formula; symmetry; case; theory; remark; result; measured
Al3Cu7Ag2; Imm2; -; GGA-PBEsol; -; density of states within about 0.4 eV of the Fermi level 0.287 states/eV per atom; -
ZnCu2Sr2O2Se2; I4/mmm; As atom occupying a Se lattice site, 10% As doping; GGA-PBEsol; -; "calculated widest gap near the Fermi level 0.710 eV; calculated gap between filled and empty levels 0.000 eV"; undoped ZnCu2Sr2O2Se2 (I4/mmm): band gap 2.16 eV (powder, diffuse reflectance)
Zr2TiSe3Te3; Cm; Bi substituting for Se (next to 3 Zr), 1 in 9; r²SCAN; doubtful: it includes the strain energy of another functional's geometry; substitution energy 2.65 eV; -
Ni2YSiP(100) slab; I4mm; 5.8 Å thick film; r²SCAN; -; calculated band gap 0.00 eV; -